Computed values

## lacunar spinel GaV4Se8 (space group F-43m)
DFT-r2SCAN results
magnetization M: 0.38 μB/atom
lab value: GaV4Se8 (rhombohedral lacunar spinel, R3m): saturation moment per atom = 0.06462 μB (single crystal, in a saturating field, SQUID magnetometry)

## 9R-BaMnO3
r²SCAN+U results
magnetization M: 0.00 μB/atom

## Y2Cu2O5 (space group #62)
DFT-r2SCAN results
magnetization M: 0.00 μB/atom

## Mn2Al3 (space group #213)
DFT-r2SCAN results
magnetization M: 0.00 μB/atom

## β-CrAsO4
r²SCAN+U results
magnetization M: 0.50 μB/atom

## Sc6IrTe2 (space group #189)
DFT-r2SCAN results
magnetization M: 0.09 μB/atom

## MnNb4S8 (space group #194)
DFT-r2SCAN results
magnetization M: 0.29 μB/atom
lab value: saturation moment per atom = 0.3231 μB (2H-NbS2 intercalate with 2a x 2a Mn superstructure, single crystal, 2 K, SQUID-VSM magnetometry)

## Ge2VI6 (space group C2/m)
r²SCAN+U+rVV10 results
magnetization M: 0.33 μB/atom

## Ca4Fe9O17 (space group #5)
DFT-r2SCAN results
magnetization M: 0.47 μB/atom

## Mo5O14 (space group #2)
r²SCAN+U results
magnetization M: 0.00 μB/atom

## C14H6Ag2N2NiO10 (space group P-1)
r²SCAN+rVV10 results
magnetization M: 0.00 μB/atom

## FeIBr5 (space group #15)
r²SCAN+U+rVV10 results
magnetization M: 0.00 μB/atom

## WMo2O8 (space group #12)
r²SCAN+U+rVV10 results
magnetization M: 0.00 μB/atom

## CuMg9O10 (space group #12)
DFT-r2SCAN results
magnetization M: 0.00 μB/atom

## Sr6YFe(BO3)6 (space group R-3)
r²SCAN+U results
magnetization M: 0.16 μB/atom

## Sc6FeTe2 (space group #189)
DFT-r2SCAN results
magnetization M: 0.24 μB/atom

## FeCl2 (space group C2/m)
r²SCAN+U+rVV10 results
magnetization M: 0.00 μB/atom
lab value: FeCl2 (R-3m): saturation moment per atom = 1.467 μB (single crystal, in a saturating field, 4.2 K, saturation magnetisation above the metamagnetic transition)

## gamma-Ti3O5 (space group C2/c)
r²SCAN+U results
magnetization M: 0.25 μB/atom

## CoSb2S2O4F12 (space group #2)
r²SCAN+U+rVV10 results
magnetization M: 0.14 μB/atom

## SrRuO3 (space group #20)
DFT-r2SCAN results
magnetization M: 0.00 μB/atom
lab value: SrRuO3 (orthorhombic perovskite, Pnma): saturation moment per atom = 0.28 μB

## CrTe3 (space group #14)
r²SCAN+rVV10 results
magnetization M: 0.00 μB/atom

## TaSe2 (space group #42)
r²SCAN+rVV10 results
magnetization M: 0.00 μB/atom

## AgNi(SO4)2 (space group #148)
DFT-r2SCAN results
magnetization M: 0.00 μB/atom

## Ba5V5O14 (space group #164)
DFT-r2SCAN results
magnetization M: 0.04 μB/atom